Crystal & Symmetry & Functional & Mean atomic volume [A^3/atom] & lab value \\
\hline
Ca3Pd2 & R-3 & DFT-r2SCAN & 25.9 & - \\
LiCaF$_{3}$ & #221 & DFT-r2SCAN & 10.1 & - \\
Cu$_{3}$NiS$_{8}$ & #148 & DFT-r2SCAN & 15.9 & - \\
BaZnSi & P63/mmc & r²SCAN+rVV10 & 26.5 & volume 26.90 Å³/atom (diffraction) \\
K$_{2}$LiVO$_{4}$ & #82 & DFT-r2SCAN & 15.0 & K2LiVO4 (C2/m): volume 15.24 Å³/atom (diffraction) \\
Ca$_{2}$Mg$_{3}$Al & #194 & DFT-r2SCAN & 26.0 & - \\
Na$_{3}$Ba$_{5}$Ir & #107 & DFT-PBEsol & 46.3 & - \\
W3OsB2 & Fmm2 & DFT-r2SCAN & 12.0 & - \\
La(CN$_{2}$)F & #63 & DFT-HSE06 & 13.2 & - \\
ZrO(SO$_{4}$) & #63 & r²SCAN+D4 & 16.4 & - \\
HfIr$_{2}$Zn & #225 & DFT-r2SCAN & 15.4 & - \\
RbNa$_{2}$Nb$_{3}$O$_{9}$ & #183 & r²SCAN+rVV10 & 14.1 & - \\
Cs$_{3}$Tl(TeO$_{3}$)$_{2}$ & #147 & DFT-HSE06 & 26.2 & - \\
Ti2PN & P63/mmc & DFT-r2SCAN & 12.1 & - \\
AsTeI & #7 & r²SCAN+rVV10 & 33.3 & - \\
KSr2Cu & P-3m1 & DFT-PBEsol & 44.3 & - \\
K$_{2}$HgBi & #139 & DFT-r2SCAN & 35.3 & - \\
Mg$_{6}$SbPN$_{2}$ & #225 & DFT-r2SCAN & 15.4 & - \\
CH$_{6}$B$_{6}$As & #164 & DFT-r2SCAN & 9.8 & - \\
CaZn$_{4}$O$_{5}$ & #82 & DFT-r2SCAN & 12.7 & - \\
Li2YSn & Fm-3m & DFT-r2SCAN & 19.4 & - \\
Lu$_{4}$PtTe$_{4}$ & #215 & r²SCAN+rVV10 & 27.0 & - \\
Ti$_{2}$Ga & #194 & DFT-r2SCAN & 16.0 & volume 16.15 Å³/atom (diffraction) \\
LiCl$_{3}$ & #62 & r²SCAN+rVV10 & 25.6 & - \\